Calculations on ordered Al0.5Ga0.5N [R-3m] with WC (remark: doubtful) yield a mh* (harmonic average over directions) of 0.859 m_e.
With PET-OMAD-S (machine-learned potential), we obtain for HfPdSi [F-43m] a formation energy per atom of -0.77 eV per atom.
Experiment gives unstrained PbSe (rocksalt, Fm-3m) a smallest direct gap of 0.29 eV (300 K, direct). With HSE06@PBE, we obtain for rocksalt PbSe (+1.5% uniaxial strain along [001]) a computed lowest direct band-gap energy E_dir of 0.573 eV.
With PW91, we obtain for α-Zr [P63/mmc] a basal-plane ρλ of 15.05 10⁻¹⁶ Ω m² and a product of resistivity and electron mean free path along the c direction of 9.375 10⁻¹⁶ Ω m².
Experiment gives unstrained LaS (NaCl type, Fm-3m) a resistivity of 30 μΩ cm. With r²SCAN, we obtain for B1 LaS (+1% biaxial strain in the (001) plane) a ρ(300 K) of 18.8 μΩ-cm.
Calculations on rock-salt BaTe [Fm-3m] (+2% biaxial strain in the (110) plane) with PET-OMat-S+D3(BJ) (machine-learned potential) yield a strain energy Es of 5.804 meV/atom and an average in-plane stress (tensile positive) of 1.063 GPa.
When NbAs (I41md) is measured, the density is 7.93 g/cm³ (tetragonal) and a = 3.452, c = 11.673 Å (tetragonal NbAs-type, 300 K, powder XRD). Calculations on NbAs [I41md] with PBEsol yield a crystallographic density Dx of 8.119 g/cm^3, a mean nearest-neighbor separation of 2.604 Å, an a-axis lattice constant of 3.440 Å, a unit-cell parameter c of 11.60 Å and an average As-site bond length (6 nearest neighbors) of 2.608 Å.
Calculations on Cd4Se3S [Cm] with PBEsol yield an average volume per atom of 27.4 Å^3/atom.